First-principles data

Crystal; Symmetry; observed; Theory; Energy of formation [eV/atom]
Ta14S29; P1; -; r²SCAN+rVV10; -1.14
TeO2 (tellurium dioxide); P2_12_12_1, No. 19; TeO2 (P41212): formation enthalpy = -322.7 kJ/mol, or -1.115 eV per atom; r²SCAN+rVV10; -1.14